Calculations on K6LaSb3 (space group C2/m) with HSE06 yield a calculated smallest direct band-gap energy Eg,dir of 1.74 eV.

With r²SCAN+rVV10, we obtain for silver iodide (space group Cmcm, No. 63) an average volume per atom of 27.5 Å³/atom. Experiment gives AgI (P6mm) a volume of 34.45 Å³/atom (diffraction).

With HSEsol, we obtain for the cesium silver tantalum sulfide Cs₂AgTaS₄ (space group C2, No. 5) a calculated smallest direct band-gap energy Eg,dir of 3.49 eV, a calculated band gap in the presence of spin-orbit coupling of 3.34 eV, a mass per unit volume of 4.47 g/cc and an energy relative to competing phases of 7 meV atom⁻¹.

Calculations on SiTe₂Th₂ (space group P3̄m1, No. 164) with HSE06 yield a calculated smallest direct band-gap energy Eg,dir of 0.58 eV.

Calculations on Tl2HgO2 (space group C2/m) with r²SCAN+rVV10 yield a mass per unit volume of 9.96 g/cc and an energy of cohesion of 2.87 eV per atom.

Calculations on the niobium tin boride Nb₂SnB (space group P6₃/mmc, No. 194) with the RPA on formation and cohesion (on PBEsol's orbitals) (remark: from white Sn) yield a formation energy from exact exchange plus RPA correlation (EXX+RPA) of -0.53 eV per atom.

Calculations on the cobalt hydride Co₃H (space group P6₃22, No. 182) (transition: Curie) with PBE force theorem yield a Curie–Weiss temperature from the magnetic force theorem of 1537 K, a force-theorem magnon bandwidth of 723 meV and a spin-wave stiffness D from the magnetic force theorem of 732 meV Å².

Calculations on the lithium manganese iron fluoride LiMn₂FeF₈ (space group P1̄, No. 2) with r²SCAN+U yield a net spin moment of 0.42 μB per atom.

Calculations on molybdenum dibromide dioxide (space group Fmm2, No. 42) with r²SCAN+rVV10 yield an E_form of -1.42 eV per atom. In experiments on MoO2Br2 (phase not stated), the formation enthalpy is -1.304 eV/atom (298 K).

With r²SCAN+U+rVV10, we obtain for CoWCl5 (space group Cmme) a mass per unit volume of 3.83 g/cc.

Calculations on CePScSe (space group R3m, No. 160) with GGA-PBE yield a mass per unit volume of 5.43 g/cc, an energy relative to competing phases of 14 meV atom⁻¹, an energy of cohesion of 5.31 eV per atom and a DOS at EF of 1.51 per eV per atom.

With r²SCAN, we obtain for the titanium molybdenum hydride TiMoH₄ (space group R3̄m, No. 166) a mass per unit volume of 5.78 g/cc, an energy relative to competing phases of 23 meV atom⁻¹, an energy of cohesion of 3.53 eV per atom and a DOS at EF of 0.38 per eV per atom.

Calculations on the lithium iron chromium oxide LiFe₄CrO₈ (space group C2/m, No. 12) with PBE+U yield a largest site-resolved magnetic moment of 3.85 μB, a net magnetization of 0.24 T and an energy advantage of parallel spin alignment over the best alternative arrangement of -259 meV per magnetic atom. Experimentally, Li0.5Fe2Cr0.5O4 (alloy, spinel) has a saturation moment per atom of 0.231 μB.

Calculations on Ba₄HIO₈ (space group Amm2, No. 38) with G₀W₀@HSE06 yield a min. Eg^dir (G0W0, HSE06 start) of 3.68 eV and a G0W0 offset of the lowest direct gap above the band gap (HSE06 starting point) of 0.16 eV.

With HSE06, we obtain for the radium titanium sulfide RaTiS₃ (space group Pm3̄m, No. 221) a calculated electronic band gap of 0.44 eV.

With r²SCAN, we obtain for potassium hexafluorotantalate (space group P6₃/mmc, No. 194) a mass per unit volume of 2.95 g/cc and an energy relative to competing phases of 14 meV atom⁻¹.

Calculations on the thallium mercury selenide Tl₂Hg₃Se₄ (space group C2/c, No. 15) with HSE06 yield a calculated smallest direct band-gap energy Eg,dir of 1.91 eV and a calculated band gap in the presence of spin-orbit coupling of 1.75 eV. Experiment gives it an optical gap of 1.57 eV (at an unstated temperature).

With r²SCAN, we obtain for GeKO₅Os (space group C2/c, No. 15) a net spin moment of 0.38 μB per atom.

With r²SCAN+D3, we obtain for the sodium aluminum silicide NaAlSi₅ (space group Cmc2₁, No. 36) a calculated electronic band gap of 0.18 eV.

With r²SCAN, we obtain for FLiBe (space group I4̄2d, No. 122) a mass per unit volume of 2.39 g/cc, an energy relative to competing phases of 7 meV atom⁻¹ and an energy of cohesion of 4.82 eV per atom.

With r²SCAN, we obtain for UAu2Bi7 (space group P-3m1) an average volume per atom of 32.9 Å³/atom.

Calculations on the cerium thorium oxide CeTh₂O₆ (space group P3̄m1, No. 164) with r²SCAN yield a mass per unit volume of 9.07 g/cc, an energy relative to competing phases of 7 meV atom⁻¹ and an energy of cohesion of 7.68 eV per atom.

Calculations on the cesium cobalt oxide Cs₃Co₄O₈ (space group P4̄, No. 81) with r²SCAN+U yield an energy advantage of parallel spin alignment over the best alternative arrangement of -379 meV per magnetic atom.

Calculations on the rubidium potassium vanadium oxide RbKVO₃ (space group Cmcm, No. 63) with r²SCAN yield a mass per unit volume of 3.61 g/cc and an energy of cohesion of 4.75 eV per atom.